[HSE06+D3] SbSiSe3 (space group R-3): calculated min. direct gap = 0.82 eV, mass density = 5.18 g/cm3, decomposition energy (negative if stable) = 35 meV/atom
[HSE06] Cs2SnP2 (space group Ibam): calculated min. direct gap = 2.42 eV
[HSE06] trigonal Bi4As2Se3 (space group P-3m1, no. 164): calculated min. direct gap = 0.61 eV
[HSE06] tetragonal GaSbS4 (space group I-4, no. 82): calculated min. direct gap = 2.85 eV
[HSE06] Mn3VS4 (space group Pm-3m): calculated min. direct gap = 3.20 eV
[HSEsol] monoclinic CdAlSiAs3 (space group Cc, no. 9): calculated min. direct gap = 2.12 eV, calculated E_gap with SO coupling = 1.75 eV, mass density = 4.70 g/cm3, decomposition energy (negative if stable) = 15 meV/atom
[HSE06] monoclinic CsSn2I5 (space group C2/m, no. 12): calculated min. direct gap = 1.31 eV, calculated E_gap with SO coupling = 1.14 eV
[r2SCAN] monoclinic Cd2ZnI6 (space group Cm, no. 8): calculated min. direct gap = 2.12 eV
[HSE06] Tl2LuSc5Te10 (space group C2/m): calculated min. direct gap = 1.30 eV, calculated E_gap with SO coupling = 0.92 eV, mass density = 5.77 g/cm3, decomposition energy (negative if stable) = 6 meV/atom
[HSE06] hexagonal AcP (space group P6_3/mmc, no. 194): calculated min. direct gap = 0.83 eV
[vdW-DF-cx] 1T-HfS2: calculated min. direct gap = 1.75 eV
[HSE06] trigonal Rb2Ba3Ta2W2O15 (space group P-3m1, no. 164): calculated min. direct gap = 4.70 eV
[PBE0] matlockite-type NdOCl (remark: 4f levels left out): calculated min. direct gap = 6.88 eV [experiment: NdOCl (P4/nmm): band gap = 4.57 eV (nanostructure)]
[HSE06] orthorhombic TiSnO4 (space group Cmmm, no. 65): calculated min. direct gap = 3.40 eV, calculated E_gap with SO coupling = 3.41 eV
[HSE06] orthorhombic RbKGa2O4 (space group Pbca, no. 61): calculated min. direct gap = 4.86 eV
[r²SCAN+U] orthorhombic LaMnGeO5 (space group Pbam, no. 55): calculated min. direct gap = 1.72 eV